{"formula": "C14 LuRu₂", "xc": "r2SCAN", "cell volume per atom [Å^3/atom]": 17.0}
{"formula": "CaPd₁₂Sn₃", "sg": "P4/mmm", "xc": "r2SCAN", "cell volume per atom [Å^3/atom]": 16.3}
{"formula": "AuCl₆CuRb", "sg": "P1", "xc": "r2SCAN+rVV10", "cell volume per atom [Å^3/atom]": 27.3}
{"formula": "Ga₂In₄Mg₅", "sg": "Pbam", "xc": "r2SCAN", "cell volume per atom [Å^3/atom]": 21.9}
{"formula": "Li₃Mg₂O₆Sb", "sg": "C2/m", "xc": "r2SCAN", "cell volume per atom [Å^3/atom]": 9.5}
{"formula": "Ba₃H₄S₅", "sg": "P3̄m1", "xc": "r2SCAN+rVV10", "cell volume per atom [Å^3/atom]": 26.3}
{"formula": "Mg₂Pt₉Zr", "sg": "P4/mmm", "xc": "r2SCAN", "cell volume per atom [Å^3/atom]": 15.5}
{"formula": "C₂₄H₂₀BrNO₃", "sg": "P1", "xc": "r2SCAN+rVV10", "cell volume per atom [Å^3/atom]": 10.0}
{"formula": "AgLaSrZn", "sg": "F4̄3m", "xc": "r2SCAN", "cell volume per atom [Å^3/atom]": 27.9}
{"formula": "Li₂PbS₃SeSi", "sg": "Cm", "xc": "r2SCAN", "cell volume per atom [Å^3/atom]": 21.2}
{"formula": "LiNiP", "sg": "Pnma", "xc": "r2SCAN", "cell volume per atom [Å^3/atom]": 12.3}
{"formula": "AgPtZn₄", "sg": "C2/m", "xc": "r2SCAN", "cell volume per atom [Å^3/atom]": 14.6}
{"formula": "Mn₃Nb₄Ru", "sg": "Pmmm", "xc": "r2SCAN", "cell volume per atom [Å^3/atom]": 14.6}
{"formula": "CrHg₅O₆", "sg": "C2/c", "xc": "r2SCAN+U", "cell volume per atom [Å^3/atom]": 18.2, "lab value": "volume 17.91 Å³/atom (diffraction)"}
{"formula": "FeZn5", "sg": "Cm", "xc": "r2SCAN", "cell volume per atom [Å^3/atom]": 13.5}
{"formula": "TiCu2P2", "sg": "P-3m1", "xc": "r2SCAN", "cell volume per atom [Å^3/atom]": 14.2}
{"formula": "C₄H₁₂Cl₃CuN₂", "sg": "C2/c", "xc": "r2SCAN+rVV10", "cell volume per atom [Å^3/atom]": 9.9, "lab value": "volume 10.12 Å³/atom (100 K, diffraction)"}
{"formula": "Cl₃FK₂Mg", "sg": "Immm", "xc": "r2SCAN", "cell volume per atom [Å^3/atom]": 23.0}
{"formula": "Nb₂Ta₂Tc", "sg": "I4/mmm", "xc": "r2SCAN", "cell volume per atom [Å^3/atom]": 17.1}
{"formula": "La₄O₂₄Te₃Ti₅", "sg": "P1", "xc": "r2SCAN", "cell volume per atom [Å^3/atom]": 13.4}
{"formula": "BeLi₂SiTe₄", "sg": "I4̄", "xc": "r2SCAN+rVV10", "cell volume per atom [Å^3/atom]": 27.1}
{"formula": "Bi₂Pd₃Te₂", "sg": "C2/m", "xc": "r2SCAN", "cell volume per atom [Å^3/atom]": 24.1}
{"formula": "Al₈Ca₃Cu₃", "sg": "C2/m", "xc": "r2SCAN", "cell volume per atom [Å^3/atom]": 18.4}
{"formula": "HfMnSi₂", "sg": "Immm", "xc": "r2SCAN", "cell volume per atom [Å^3/atom]": 14.3}